DFT results

compound & space group & system & theory & remark & atomic volume [Å³ per atom] & measured \\
\hline
CO2 & P42/mnm & - & r²SCAN+D3(BJ) & doubtful: two programs disagree under rVV10 & 14.0 & CO2 (Pa-3): volume 14.82 Å³/atom (150 K, diffraction) \\
LaAuGa$_6$ & P4/mmm, tetragonal & biaxially strained by +3% in the (001) plane & DFT-r2SCAN & - & 20.4 & - \\